Calculations on hexagonal ZrSm3Sb5 in No. 193 with r²SCAN yield a cell volume per atom of 27 Å³ per atom.
With r2SCAN+rVV10, we obtain for monoclinic HgAgOI in No. 14 a cell volume per atom of 23 Å³ per atom.
With r²SCAN, we obtain for trigonal Lu2NSeF in No. 156 a cell volume per atom of 17 Å³ per atom.
With HSE, we obtain for orthorhombic AlSc3O6 in No. 33 a cell volume per atom of 11 Å³ per atom.
With r²SCAN, we obtain for rhombohedral NiSr9 in No. 160 a cell volume per atom of 51 Å³ per atom.
With r²SCAN, we obtain for hexagonal V3Ta2B4 in No. 187 a cell volume per atom of 10 Å³ per atom.
With DFT-LDA, we obtain for MgNi2GaH in P4/mmm a cell volume per atom of 10 Å³ per atom.
With r²SCAN, we obtain for Li3P2O2N3 in Cmc21 a cell volume per atom of 9 Å³ per atom.
With r2SCAN+rVV10, we obtain for triclinic Ti3Ag3I14 in No. 1 a cell volume per atom of 37 Å³ per atom.
With r²SCAN, we obtain for Mn3Co4AlC in Pmmm a cell volume per atom of 11 Å³ per atom.
With r2SCAN+rVV10, we obtain for Cs2SrI4 in I4/mmm a cell volume per atom of 54 Å³ per atom.
With r²SCAN, we obtain for rhombohedral BAsO3 in No. 146 a cell volume per atom of 32 Å³ per atom.
Calculations on monoclinic ScNa4O2F3 in No. 12 with r²SCAN yield a cell volume per atom of 12 Å³ per atom.
Calculations on TmScO3 in R32 with r²SCAN yield a cell volume per atom of 13 Å³ per atom.
Calculations on LiF in Cmc21 with HSE yield a cell volume per atom of 11 Å³ per atom. In experiments on LiF (Fm-3m), the volume is 8.17 Å³/atom (diffraction).
Calculations on Rb5Ba2MnSi2 in Amm2 with r²SCAN yield a cell volume per atom of 58 Å³ per atom.
With r2SCAN+rVV10, we obtain for tetragonal TaCu2LiSe4 in No. 121 a cell volume per atom of 22 Å³ per atom.
Calculations on CaVO3 in P4mm with r2SCAN+U yield a cell volume per atom of 11 Å³ per atom.
With r²SCAN, we obtain for tetragonal V2MnO4 in No. 141 a cell volume per atom of 11 Å³ per atom. As measured, V2MnO4 (Fd-3m) has a volume of 11.04 Å³/atom (diffraction).
Calculations on monoclinic VCo2O5 in No. 9 with r²SCAN yield a cell volume per atom of 9 Å³ per atom.
With r2SCAN+rVV10, we obtain for TiSnS3 in R-3 a cell volume per atom of 22 Å³ per atom.
With r²SCAN, we obtain for cubic Na2KP in No. 225 a cell volume per atom of 23 Å³ per atom.
Calculations on rhombohedral IrPSe in No. 146 with r²SCAN yield a cell volume per atom of 17 Å³ per atom.
Calculations on hexagonal ScFeZn2O5 in No. 194 with r2SCAN+U yield a cell volume per atom of 12 Å³ per atom.
With r2SCAN+rVV10, we obtain for cubic Cs2SbBr6 in No. 225 a cell volume per atom of 35 Å³ per atom.
With r²SCAN, we obtain for WN in Pm-3m a cell volume per atom of 11 Å³ per atom. Experiment gives WN (P-6m2) a volume of 10.23 Å³/atom (diffraction).
With HSE, we obtain for spinel CoFe2O4 in Fd-3m a cell volume per atom of 11 Å³ per atom.
With r2SCAN+rVV10, we obtain for Sn2Ta2O3F8 in P-1 a cell volume per atom of 15 Å³ per atom.
Calculations on orthorhombic NiYbC2 in No. 38 with r²SCAN yield a cell volume per atom of 12 Å³ per atom.
With r2SCAN+U, we obtain for monoclinic FeLa3O5 in No. 12 a cell volume per atom of 17 Å³ per atom.
Calculations on cubic Zn3MgS4 in No. 215 with r2SCANh yield a cell volume per atom of 20 Å³ per atom.
With r²SCAN, we obtain for cubic RuGd in No. 221 a cell volume per atom of 20 Å³ per atom.